Simulation summary

| Formula | Symmetry | System | Method | Volume [Å³ per atom] | measured |
|---|---|---|---|---|---|
| monoclinic AgCNS | - | - | SevenNet-l3i5+D3(BJ) (machine-learned potential) | 17.1 | volume = 18.00 Å³/atom (293 K, diffraction) |
| NaLiCdTiO₄ | I-4 | - | r²SCAN+D3(BJ) | 13.1 | - |
| Zn₂In₃ | P-3m1 | - | r2SCAN meta-GGA | 22.9 | - |
| AlClI₂ | P1 | - | MACE-MPA-0+D3(BJ) (machine-learned potential) | 31.1 | - |
| Zr₂NiIn | P4/mmm | - | r2SCAN meta-GGA | 19.0 | - |
| potassium orthovanadate | I-42m | -2% biaxial strain in the (001) plane | DFT (PBEsol) | 19.5 | unstrained K3VO4 (I-42m): volume = 17.82 Å³/atom (diffraction) |
| Ta₆O | C2/m | -1.2% biaxial strain in the (001) plane | DFT (PBEsol) | 15.8 | - |
| NbZr₂CN₂ | Imm2 | - | PET-OMAD-S (machine-learned potential) | 11.6 | - |
| VPt₂Se₄Te₂ | C2/m | - | r²SCAN+rVV10 | 22.7 | - |
| lanthanum yttrium sulfide | Cmcm | - | DFT (PBEsol) | 23.6 | - |
| MnNiF₆ | R-3 | - | HSE06 hybrid DFT | 12.2 | - |
| Mo2WN6 | C222 | - | DFT (PBEsol) | 20.6 | - |
| high-temperature hexagonal barium aluminate | - | -1.5% uniaxial strain along [0001] | r2SCAN meta-GGA | 14.8 | unstrained BaAl2O4 (P6322): volume = 14.82 Å³/atom (diffraction) |
| CdGe₂ | R-3m | - | HSEsol+SOC | 21.8 | - |
| TaRu₂ | I4/mmm | - | PET-OMat-S (machine-learned potential) | 15.4 | - |
| InGa₂AlAs₄ | Amm2 | - | PET-OMat-S (machine-learned potential) | 25.2 | - |
| RbLuO₂ | P6₃/mmc | - | r2SCAN meta-GGA | 16.2 | RbLuO2 (R-3m): volume = 15.98 Å³/atom (diffraction) |
| ordered Ta₁.₅Nb₀.₅W | P4/mmm | - | DFT (PBEsol) | 16.9 | - |
| ordered Si₀.₅Sn₀.₅ | P6₃mc | at 1 GPa | DFT (PBEsol) | 26.5 | - |
| RuPSe | P2₁/c | +1.5% biaxial strain in the (001) plane | DFT (PBEsol) | 16.4 | - |
| SnGe₆C | R3m | - | DFT-LDA | 20.1 | - |
| InGaAlAs₃ | P3m1 | -1.5% uniaxial strain along [0001] | PBEsol+D3(BJ) | 23.7 | - |
| Hf2SbAsBi2 | P4mm | - | optB88-vdW | 26.1 | - |
| MgNbN₂ | R-3m | - | DFT (PBEsol) | 10.3 | - |